## Hf1 Mo2 N2 W1 (space group P4mm, no. 99)
PET-OMat-S (machine-learned potential) results
bulk modulus: 276 GPa

## Cu1 Ta1 (space group P4/mmm, no. 123)
PBE results
bulk modulus: 177 GPa

## AlGaP2 (space group R3m)
PET-OMat-S (machine-learned potential) results
bulk modulus: 78 GPa

## Nb4AsP3 (space group P1)
PET-MAD-S 1.6 (machine-learned potential) results
bulk modulus: 166 GPa

## Ge3 N8 Si3 (space group R-3m, no. 166)
PET-OMat-S (machine-learned potential) results
bulk modulus: 258 GPa

## Cd1 Pb1 S1 Se1 (space group Pmm2, no. 25)
PET-OMat-S (machine-learned potential) results
bulk modulus: 29 GPa

## Rh5Ni3 (space group Cmm2)
PET-OMat-S (machine-learned potential) results
bulk modulus: 219 GPa

## 2H-CuScO2
MACE-MPA-0 (machine-learned potential) results
bulk modulus: 139 GPa

## TiWNi3Al3 (space group R3m)
SevenNet-l3i5 (machine-learned potential) results
bulk modulus: 171 GPa

## BiNbO4 (space group Cmmm)
SevenNet-0 (machine-learned potential) results
bulk modulus: 152 GPa

## WMo (space group Cmme)
EAM (force field) results
bulk modulus: 290 GPa

## Ba1 Cd2 P2 (space group P-3m1, no. 164), on the lattice of BaCd2As2
PBEsol results
bulk modulus: 41 GPa

## F1 Na2 Te2 Y1 (space group Cmmm, no. 65)
PBE results
bulk modulus: 36 GPa

## C2 Si1 W1 (space group P-4m2, no. 115)
MACE-MPA-0 (machine-learned potential) results
bulk modulus: 199 GPa

## As1 Ga3 P1 Sb1 (space group P3m1, no. 156)
LDA results
bulk modulus: 69 GPa

## GaAlN2 (space group P3m1)
PET-MAD-S 1.6+D3(BJ) (machine-learned potential) results
bulk modulus: 198 GPa

## B1 Ga1 P2 (space group R3m, no. 160)
PBEsol+D3(BJ) results
bulk modulus: 116 GPa

## N5 V3 Zr2 (space group R-3m, no. 166)
MACE-MPA-0 (machine-learned potential) results
bulk modulus: 245 GPa

## Al1 As3 Ga3 Sb1 (space group Cm, no. 8)
GFN1-xTB (tight binding) results
bulk modulus: 58 GPa

## fcc Ru
PBE results
bulk modulus: 312 GPa
measured: Ru (P63/mmc): bulk modulus = 327.1 GPa

## Ga2Al2SbAs3 (space group Amm2)
PBEsol results
bulk modulus: 65 GPa

## Ge1 Mg2 O6 Si1 (space group R3, no. 146)
SevenNet-0+D3(BJ) (machine-learned potential) results
bulk modulus: 179 GPa

## sylvite (KCl)
r2SCAN results
bulk modulus: 19 GPa
measured: bulk modulus = 18 GPa (NaCl type)

## gamma-Si3N4 (space group Fd-3m, no. 227)
PET-OMat-S (machine-learned potential) results
bulk modulus: 302 GPa
measured: bulk modulus = 317 GPa (room-temperature compression curve)

## Os1 Pt2 (space group Immm, no. 71)
PBE results
bulk modulus: 300 GPa

## Nb1 O4 Sc1 (space group Pmc2_1, no. 26)
MACE-MPA-0 (machine-learned potential) results
bulk modulus: 146 GPa

## SiGe (space group P63/mmc)
PBEsol results
bulk modulus: 81 GPa

## Au (space group Fm-3m)
revPBE results
bulk modulus: 125 GPa
measured: bulk modulus = 173 GPa (fcc, 293 K, adiabatic, from elastic moduli)

## Ga2 Hg1 Te4 (space group I-4, no. 82)
PBE results
bulk modulus: 25 GPa

## As3 Ga3 In1 Sb1 (space group Pmm2, no. 25)
PET-OMAD-S+D3(BJ) (machine-learned potential) results
bulk modulus: 61 GPa

## Ba1 Bi1 Fe2 P1 (space group I4mm, no. 107)
MACE-MPA-0 (machine-learned potential) results
bulk modulus: 63 GPa

## langasite-type Sr3Al3Si2TaO14
PBEsol results
bulk modulus: 103 GPa